IrCo₂ [C2/m, #12] by DFT (r2SCAN) -> ΔHf 0.00 eV per atom
HfLi4Hg [C2/m] by DFT (PBEsol) -> ΔHf 0.05 eV per atom
Ge₂Bi₃SbTe₈ [Cm, #8] by SCAN+rVV10 (remark: doubtful: it includes the strain energy of another functional's geometry) -> ΔHf -0.09 eV per atom
Ni₇PtSn₈ [P3̄m1, #164] by hybrid DFT (HSE06) (remark: doubtful: it includes the strain energy of another functional's geometry) -> ΔHf -0.33 eV per atom
PbSn₅Se₂S₄ [C2, #5] by mBEEF -> ΔHf -0.36 eV per atom
FrRbCu₂Te₂ [Cm, #8] by PET-MAD-S 1.6 (machine-learned potential) -> ΔHf -0.70 eV per atom
AlGa₂N₃ [Cmc2₁, #36] by MACE-MPA-0 (machine-learned potential) -> ΔHf -0.85 eV per atom
germanium monophosphide (GeP) [R3m, #160] by BEEF-vdW (remark: doubtful: it includes the strain energy of another functional's geometry) -> ΔHf 0.01 eV per atom; vs experiment: GeP (C2/m): formation enthalpy = -24.37 kJ/mol (298 K, dissociation pressure)
TiAg₃Zn₁₂ [P4/mmm, #123] by PET-OMAD-S (machine-learned potential) -> ΔHf -0.09 eV per atom
ZrPtGe [Pnma] by r²SCAN+SOC -> ΔHf -1.05 eV per atom
Sr₃Zn₃Si₂Ge [R32, #155] by hybrid DFT (HSE06) -> ΔHf -0.46 eV per atom
Ti₃Se [Cmcm, #63] by MACE-MPA-0 (machine-learned potential) -> ΔHf -0.62 eV per atom
francium astatide (FrAt) [Pm3̄m, #221] by LAK (remark: doubtful: it includes the strain energy of another functional's geometry) -> ΔHf -1.69 eV per atom
AcOH [F4̄3m, #216] by DFT (r2SCAN) -> ΔHf -2.38 eV per atom
Fe5Co3B8 [Pmm2] by SevenNet-l3i5 (machine-learned potential) -> ΔHf -0.42 eV per atom
ordered In₀.₈₇₅Ga₀.₁₂₅Se [Cm, #8], two-dimensional structure, layer count 1 by MACE-MPA-0+D3(BJ) (machine-learned potential) -> ΔHf -0.45 eV per atom
Ba₂Ag [P3̄m1, #164] by hybrid DFT (HSE06) (remark: doubtful: it includes the strain energy of another functional's geometry) -> ΔHf -0.11 eV per atom
HfWO₄ [I4₁md, #109] by MS-PBEl (remark: doubtful: it includes the strain energy of another functional's geometry) -> ΔHf -2.42 eV per atom
Ta₂BSe₂ [R3̄m, #166] by DFT (LDA) (remark: doubtful: it includes the strain energy of another functional's geometry) -> ΔHf -0.81 eV per atom
Fe₄Pt₃CuNi [Cm, #8] by DFT (PBEsol) -> ΔHf -0.11 eV per atom
CsLi₂Sb [Pmmn, #59] by r²SCAN-L (remark: doubtful: it includes the strain energy of another functional's geometry) -> ΔHf -0.69 eV per atom
PbSnS2 [Pmmn] by DFT (PBEsol) -> ΔHf -0.51 eV per atom
TiBi [P4/nmm, #129] by DFT (LDA) (remark: doubtful: it includes the strain energy of another functional's geometry) -> ΔHf -0.22 eV per atom
Lu5ScIn2O [I4mm] by MACE-MPA-0 (machine-learned potential) -> ΔHf -0.91 eV per atom